DFT results

r2SCAN run on half-Heusler MgNaP finished: calculated smallest direct gap = 2.201 eV
r2SCAN run on VMoB₄ (P6/mmm) finished: energy of formation = -0.52 eV/atom
PBEsol run on LuLaO₃ (P6₃/mmc), constrained to the LaScO₃ lattice finished: calculated smallest direct gap = 3.224 eV; vs expt.: unstrained LuLaO3 (perovskite, Pnma): optical gap 5.6 eV
HSE06 run on Mn3Co4Ge2 (P-3m1) (remark: doubtful) finished: energy of formation = -0.23 eV/atom
r2SCAN run on CuTaHf (P4/nmm) finished: density of states within about 0.2 eV of the Fermi level = 0.779 states/eV per atom, shear modulus (Hill average) = 59.88 GPa, Young's modulus (Hill average) = 158.8 GPa, elastic constant C11 = 206.2 GPa, elastic constant C12 = 116.0 GPa, elastic constant C13 = 126.2 GPa
r2SCAN run on V₂ScYO₈ (I4̄) finished: volume = 11.1 Å³/atom
LDA run on Rh₂LaB₂C (I4/mmm) finished: density of states within about 0.2 eV of the Fermi level = 0.383 states/eV per atom
SG4 run on AlGaAsSb (Pmm2), under biaxial strain of -2.4% in the (001) plane finished: volume = 25.0 Å³/atom
r2SCAN run on CrBaF₆ (R3̄m), under biaxial strain of +0.5% in the (0001) plane finished: volume = 14.0 Å³/atom; vs expt.: unstrained CrBaF6 (R-3m): volume 13.83 Å³/atom (diffraction)
PBEsol run on Al₃AuRh₂Zr₃ (P6̄2m) finished: elastic constant C44 = 85.38 GPa, Poisson's ratio (Hill average) = 0.326, longitudinal speed of sound in a polycrystal = 5.412 km/s, transverse speed of sound in a polycrystal = 2.752 km/s, elastic Debye temperature = 354.8 K
vdW-DF-C09 run on ScHgRbF₆ (P312), [112̄0] axis strained by +2.4%, remaining dimensions unchanged finished: energy relative to the unstrained cell = 2.127 meV/atom, uniaxial stress, positive in tension = 1.539 GPa
r2SCAN run on K₆OTe₂ (Fm3̄m) (remark: doubtful) finished: hole mass (harmonic mean over directions) = 0.839 m_e
r2SCAN run on AlOsMn (P4/nmm), -1% strain applied along the [100] axis finished: lowest optical phonon at the zone centre (negative if imaginary) = 128.6 cm⁻¹
PBEsol run on Ga₃AlSbAs₃ (Pm) finished: transverse speed of sound in a polycrystal = 2.739 km/s, elastic Debye temperature = 313.8 K
PBEsol run on In3GaP3As (Pm), -2.25% biaxial strain in the (001) plane, other dimensions held (remark: without LO-TO splitting) finished: top optical phonon = 364 cm-1
MACE-MPA-0 (machine-learned potential) run on MgGe₂O₅ (Cmcm) finished: energy of formation = -2.04 eV/atom
r2SCAN run on Pd₂W (Immm), biaxially strained by +3% in the (001) plane, cell otherwise fixed finished: density of states within about 0.2 eV of the Fermi level = 0.571 states/eV per atom, mean Fermi velocity = 5.167 10⁵ m/s, energy relative to the unstrained cell = 47.08 meV/atom, mean in-plane stress, positive in tension = 15.59 GPa
PBEsol run on Ba3SrBe2As4 (Cm) finished: volume = 28.4 Å³/atom
PBEsol+DMFT run on NiIr₂Ba (R3m) finished: largest lasting moment of a d shell in the paramagnet = 0.174 μB, largest instantaneous moment of a d shell = 1.028 μB, mass enhancement of the quasiparticles = 1.191
PBEsol+D3(BJ) run on Cu₃N (Pm3̄m), under biaxial strain of +2.25% in the (001) plane finished: volume = 13.5 Å³/atom; vs expt.: unstrained Cu3N (Pm-3m): volume 13.87 Å³/atom (diffraction)
r2SCAN run on SnAgBaNaTeS₃ (P1) finished: hole mass (harmonic mean over directions) = 0.948 m_e, highest zone-centre vibration of the computed cell = 344.2 cm⁻¹
RPA@r2SCAN run on BiCoS (Pmn2₁) finished: energy of formation = -0.28 eV/atom
PET-OMAD-S (machine-learned potential) run on Al₅PSb₄ (R3m) finished: bulk modulus = 55 GPa
LDA run on MgWS4 (P2/c), -4.5% biaxial strain in the (100) plane finished: volume = 18.9 Å³/atom